Computed values

crystal, symmetry, case, functional, remark, result, experiment
Lu2O2Te, P-3m1, (10-10)-plane biaxial strain: +0.5%, HSE06 hybrid DFT, -, c-axis length 7.121 Å; density 9.369 g/cm^3; mean NN distance 2.399 Å; minimum first-shell distance around Lu 2.224 Å; maximum first-shell Lu–neighbour separation r_max 2.276 Å; lattice strain perpendicular to the (10-10) planes -0.366 %, -
ZrInZn2, P4/mmm, -, DFT (PBEsol), doubtful, average Fermi velocity 6.094 10⁵ m/s, -
VPdGeSi, Pmn21, on the lattice of HfPdGeSi, r2SCAN meta-GGA, -, mean NN distance 2.603 Å; average nearest-neighbor distance at the 10-coordinate V site 2.823 Å, -
BeHg4STe4, Imm2, -, DFT (PBEsol), -, frequency of the lowest Γ-point optical mode (negative values denote imaginary frequencies) -149.9 cm-1, -
InSCl, R3m, -, DSH, -, calculated band gap 4.02 eV, -
Mg2NiN2, C2/m, (001)-plane biaxial strain: -1.5%, HSE06 hybrid DFT, -, volume per atom 12.0 Å³ per atom, -
HfAu5, P-62m, -, HSE06 hybrid DFT, -, incompressibility 153 GPa, -
RbNiH, Cmcm, -, r2SCAN meta-GGA, -, volume per atom 21.7 Å³ per atom, -
Sc2InYN4, P4mm, -, r2SCAN meta-GGA, -, ΔH_f -1.55 eV atom⁻¹, -
BaSeSO6, R3, "ε_biax = +1.6% in the (0001) plane, all other strains zero", HSE06+D3, -, mean NN distance 1.659 Å; minimum first-shell distance around S 1.437 Å; maximum first-shell S–neighbour separation r_max 1.437 Å, -
D019 MoRh3, -, -, r2SCAN meta-GGA, -, density 12.00 g/cm^3; mean NN distance 2.680 Å; unit-cell parameter a 5.461 Å; c-axis length 4.336 Å; avg. distance from Mo to its 12 NNs 2.705 Å, "a = 5.456, c = 4.35 Å (diffraction)"
PbBi2SnO6, R3, -, DFT-LDA, -, volume per atom 15.5 Å³ per atom, -
CuBiW2O8, P1, -, PET-MAD-S 1.6+D3(BJ) (machine-learned potential), without LO-TO splitting, ω_max(Γ) 860 cm-1, -
SrPdAu4, F-43m, -, r2SCAN meta-GGA, -, ΔH_f -0.44 eV atom⁻¹, -
Ag2ZnIn, R3m, -, PET-MAD-S 1.6 (machine-learned potential), -, frequency of the lowest Γ-point optical mode (negative values denote imaginary frequencies) 79.66 cm-1, -
SrAsH, P21/m, (010)-plane biaxial strain: +0.8%, TASK, -, calculated band gap 1.64 eV, -
Cs2PbBr4, C2/m, (010)-plane biaxial strain: +2%, DFT (PBEsol), -, calculated band gap 2.86 eV, -
TaGaF6, Fm-3m, -, HSE06+BSE, -, ground-state direct-exciton binding energy 1.996 eV; BSE refractive index at 589 nm 1.624, -
SiBiTe3, R-3, -, DD-r²SCANH, -, calculated band gap 1.34 eV, band gap = 0.25 eV (infrared absorption edge)
MgZn3S2Se2, R3m, -0.5% [0001] uniaxial strain, M06-HF, -, calculated band gap 7.77 eV, -
Mg3ZnO4, P-6m2, -, r²SCAN-L, -, ΔH_f -2.52 eV atom⁻¹, -
BaSr2SnO, P4/mmm, -, HSE06 hybrid DFT, -, polycrystalline shear modulus in the Voigt-Reuss-Hill approximation 34.05 GPa; Young's modulus E in the Hill approximation 81.36 GPa; elastic constant C11 80.95 GPa; elastic constant C12 30.31 GPa; elastic constant C13 21.03 GPa; elastic constant C33 93.17 GPa, -
BI3 (boron triiodide), P63/m, -, r²SCAN+D3(BJ), -, calculated minimum direct energy gap 3.187 eV, -
CaTc2O8, P-3m1, -, r²SCAN+rVV10, -, ΔH_f -1.94 eV atom⁻¹, -
TaWPd6, Cmmm, -, HSE06 hybrid DFT, -, calculated band gap 0.00 eV, -
ZnSiN2 (zinc silicon nitride), I-42d, -, PBEsol+D3(BJ), -, direction-averaged hole mass m_h (harmonic mean) 1.139 mₑ, -
Ti6GaC, R-3, -, PBEsol+DMFT, -, largest persistent d-electron local moment in the paramagnet 0.180 μ_B; maximum equal-time d-shell moment 1.641 μ_B; quasiparticle mass enhancement 1.248, -
Hg3ZnTe4, Amm2, -, Stillinger-Weber (force field), -, frequency of the lowest Γ-point optical mode (negative values denote imaginary frequencies) 39.62 cm-1, -
Sn2Pt2S6TeSe, Cm, -, r²SCAN+D3(BJ), -, ΔH_f -0.51 eV atom⁻¹, -
W2Co3Al, Cmmm, -3.6% biaxial strain in the (001) plane, r2SCAN meta-GGA, -, unit-cell parameter a 4.067 Å; unit-cell parameter b 12.53 Å; c-axis length 2.813 Å; density 13.24 g/cm^3; mean NN distance 2.399 Å; minimum first-shell distance around Al 2.303 Å, -
CaCu3B2, P6/mmm, -, SevenNet-l3i5 (machine-learned potential), -, volume per atom 11.9 Å³ per atom, -
CsNa2As, Fm-3m, -, DFT (PBEsol), -, frequency of the lowest Γ-point optical mode (negative values denote imaginary frequencies) 61.65 cm-1; optical anisotropy Δn (n_e − n_o) 0.000, -